Calculated properties

According to r2SCAN+rVV10, Bi substituting for Sn in Sn2WMo2S10 [P1] (1 in 4) has a substitution energy of 0.67 eV.

According to GAM, Mn substituting for Ru in Ru3Pt [P63/mmc] (16.7% Mn) has a density of states within about 0.4 eV of the Fermi level of 1.111 states/eV per atom, a spin polarisation near the Fermi level of 11.79 %, a net spin moment of the cell of 1.758 μB and a largest spin moment on one atom of 3.543 μB.

According to DFT-HSE06, the point defect Y_{Ca}^× in CaY2SnN [No. 123] (30-atom supercell, referenced to the pure elements) (remark: doubtful: it includes the strain energy of another functional's geometry) has a formation energy of -0.14 eV.

At the rVV10 level, a sheet of RaGa2Br6 [R3] (2 layers) (remark: doubtful) shows an electron affinity of 4.03 eV.

According to HISS, Sc15Mo3N17F [P1] has a density of states within about 0.4 eV of the Fermi level of 0.154 states/eV per atom.

According to optPBE-vdW, the (10-11) surface plane of Mg8Ag6Sn [No. 148] (t_film = 12.8 Å) has a calculated band gap of 0.00 eV.

According to DFT-r2SCAN, the (10-10) surface of Ba2SrS3 [P-3m1] (7.6 Å film) has an electron affinity of 2.33 eV.

According to PET-MAD-S 1.6 (machine-learned potential), the point defect V_{Ga}^× (next to 4 P) in In5Ga2P5As2 [No. 44] (28-atom supercell, referenced to the pure elements) has a formation energy of 4.52 eV.

According to r2SCAN+rVV10, the point defect As_{O} (site 1 of 2) in Sn3O4 [No. 14] (1 out of 16) has a substitution energy of 5.52 eV.

At the DFT-PBEsol level, the (100) surface of HfAu5 [C2/m] (17.6 Å film) shows a work function of 5.09 eV.

At the DFT-PBEsol level, the point defect Mn_{i}^× in MnAu4Al2 [No. 139] (periodic cell with 28 atoms) shows a largest shift of a host atom of 0.069 Å.

According to PET-OMAD-S (machine-learned potential), Ba4CuAu2Zn [No. 8] has a shear modulus (Hill average) of 10.93 GPa, a Young's modulus (Hill average) of 28.66 GPa, a highest zone-centre vibration of the computed cell of 143.4 cm⁻¹, a Poisson's ratio (Hill average) of 0.311, a longitudinal speed of sound in a polycrystal of 2.395 km/s and a transverse speed of sound in a polycrystal of 1.253 km/s.

At the DFT-r2SCAN level, the (110) surface plane of CoFe [No. 221] (t_film = 9.9 Å) shows a magnetic moment of 2.35 μB/atom.

According to DFT-PBEsol, the (110) surface plane of CuPtSb [No. 216] (t_film = 10.7 Å) has a density of states within about 0.2 eV of the Fermi level of 0.560 states/eV per atom.

At the DFT-r2SCAN level, Pb substituting for Ag in PtAgCu5Al [R3m] (1 in 4) shows a density of states within about 0.4 eV of the Fermi level of 0.313 states/eV per atom.

According to r2SCAN+D4, Ga10Al6PSe13S2 [No. 156] (dopants far apart) (remark: doubtful: the run may have ended in a false, metastable or unconverged electronic or spin state) has a net spin moment of the cell of 0.441 μB and a largest spin moment on one atom of 0.086 μB.

At the DFT-r2SCAN level, Mg2Al4Si5O18 [No. 66] shows a calculated widest gap near the Fermi level of 5.624 eV and a calculated gap between filled and empty levels of 5.624 eV.

At the DFT-HSE06 level, the (100) surface plane of MgTe [No. 136] (t_film = 15.5 Å) shows an electron affinity of 3.34 eV.

According to DFT (LDA), the (010) surface of Cs2NH5 [Cm] (10.9 Å film) (remark: doubtful: it includes the strain energy of another functional's geometry) has a surface energy of 0.21 J/m2.

At the DFT-PBEsol level, CrRh8 [I4/mmm] shows a density of states within about 0.4 eV of the Fermi level of 1.071 states/eV per atom.

According to DFT-r2SCAN, a (110) thin film of KNa2Sb (t ≈ 8 Å, outermost Na atoms replaced with Ag) has a work function of 3.56 eV.

At the r2SCAN+D3(BJ) level, a two-dimensional (2D) nanosheet of MgSnSi2O6 [No. 146] (1 layer thick) shows an electron effective mass of 1.02 m_e.

According to DFT-r2SCAN, SrPb2Te2Se [No. 5] (remark: doubtful) has a hole mass (harmonic mean over directions) of 0.264 m_e.

According to DFT-PBEsol, the point defect Sr_{Rb} (site 1 of 3) in Rb3KAu2Sb2 [No. 6] (1 out of 12) (remark: doubtful) has a substitution energy of 0.12 eV.

At the DFT-PBEsol level, a neutral In vacancy (4-fold site) in Ba2ZnIn3Ga4 [P-4m2] (30-atom cell) shows a density of states within about 0.4 eV of the Fermi level of 0.373 states/eV per atom.

According to HISS, the (010) surface plane of Cs2SrSn2Se4 [No. 12] (t_film = 6.3 Å) (remark: doubtful: the cells may differ in a second way, such as a distortion that only some of them made, so their differences needn't come from the stated change) has a calculated band gap of 2.52 eV.

At the DFT (LDA) level, the (010) surface of Mg2Cd3Se2Te3 [Imm2] (4.5 Å film) (remark: doubtful: it includes the strain energy of another functional's geometry) shows a surface energy of 0.41 J/m2.

According to DFT-HSE06, the (001) surface plane of IrCo8 [No. 139] (t_film = 3.5 Å) (remark: doubtful: it includes the strain energy of another functional's geometry) has a surface energy of 1.99 J/m2.

At the HSE12s level, the (11-20) surface plane of AgAuAl2O4 [No. 187] (t_film = 5.8 Å) shows a calculated band gap of 1.81 eV.

At the DFT-HSE06 level, the point defect Mn_{Ni} in NiO [No. 166] (1 out of 14) shows a calculated widest gap near the Fermi level of 3.358 eV, a calculated gap between filled and empty levels of 3.358 eV, a net spin moment of the cell of 3 μB and a largest spin moment on one atom of 4.292 μB. In experiments on undoped NiO (R-3m), the band gap is 4.0 eV (powder, O K-edge x-ray emission and absorption).

At the SCAN+rVV10 level, the (11-20) surface plane of HfTa2MoC3 [No. 160] (t_film = 7.8 Å) (remark: doubtful: it includes the strain energy of another functional's geometry) shows a surface energy of 3.63 J/m2.

At the DFT-PBEsol level, a (110) thin film of HgTl (t ≈ 11 Å, outermost Hg atoms replaced with Li) (remark: doubtful) shows a density of states within about 0.2 eV of the Fermi level of 0.415 states/eV per atom.